Calculated properties

[MACE-MPA-0 (machine-learned potential)] K2Zr2O5 (space group C2/m): volume = 19.3 A^3/atom [observed: K2Zr2O5 (Pnna): volume 15.36 Å³/atom (diffraction)]
[r²SCAN] NbRu₄Mo₅ (space group P4/mmm, #123): density = 10.62 g/cm^3, average nearest-neighbour interatomic distance = 2.674 Å, length of lattice vector a = 3.219 Å, c = 14.73 Å, average nearest-neighbor distance at the 8-coordinate Ru site = 2.699 Å
[HISS] MoCo₅Al₂ (space group R3̄m, #166): calculated bandgap = 0.00 eV
[TASK] CaNbVO₆ (space group Cm, #8) (remark: doubtful): conduction-band effective mass = 2.61 m_0
[HSE06] YScIn₂N₄ (space group R3m, #160): calculated minimum direct energy gap = 2.147 eV
[HSE06] BaLaPSe (space group R3m), on the lattice of SrLaPSe: calculated minimum direct energy gap = 1.425 eV, orientationally averaged effective hole mass (harmonic average) = 0.597 m_0
[r²SCAN+rVV10] Hf4ZrSe8Te2 (space group P3m1), at 6 GPa: volume = 23.3 A^3/atom
[HSE06+D3(BJ)] C₂H₂N₂S₂ (space group Pbca, #61): calculated bandgap = 3.87 eV